Task: estimate the GGA-PBEsol result for Chevrel-phase NaMo6Se8 (-2.4% biaxial strain in the (0001) plane).
Answer: volume 20 Å^3/atom
As measured, unstrained NaMo6Se8 (R-3) has a volume of 20.66 Å³/atom (300 K, diffraction).

Q: What does GGA-PBE give for CoAl7 in Pmmm (+1% biaxial strain in the (001) plane)?
A: The volume is 15 Å^3/atom.

Task: estimate the GGA-PBE result for HgBe3S3Se in P3m1.
Answer: volume 18 Å^3/atom

Q: What does rigid-ion Morse (force field) give for Ba2SrTi3O9 in P4/mmm (+0.5% uniaxial strain along [001])?
A: The volume is 13 Å^3/atom.

Task: estimate the GGA-PBEsol result for In2BSbAs2 in Imm2 (-1.5% biaxial strain in the (001) plane).
Answer: volume 24 Å^3/atom

Q: What does rev-vdW-DF2 give for orthorhombic argentic fluoride (+1% biaxial strain in the (001) plane)?
A: The volume is 14 Å^3/atom.
Measurements on unstrained AgF2 (Pbca) find a volume of 13.59 Å³/atom (diffraction).

Task: estimate the GGA-PBE result for heazlewoodite-type nickel subselenide (-0.5% biaxial strain in the (0001) plane).
Answer: volume 15 Å^3/atom
Experimentally, unstrained Ni3Se2 (R32) has a volume of 15.22 Å³/atom (diffraction).

Task: estimate the GGA-PBE result for Co22CdB6 in Fm-3m.
Answer: volume 10 Å^3/atom

Q: What does PBE+U give for RbCoSn3O8 in Cm?
A: The volume is 13 Å^3/atom.

Q: What does GGA-PBE give for ordered Sn0.75Ge0.25O2 in Immm (+1.5% uniaxial strain along [010])?
A: The volume is 12 Å^3/atom.

Q: What does MACE-MPA-0 (machine-learned potential) give for InGaAsSb in Pmm2?
A: The volume is 30 Å^3/atom.

Q: What does GGA-PBEsol give for Si5Ge3 in P-43m (-0.75% uniaxial strain along [110])?
A: The volume is 21 Å^3/atom.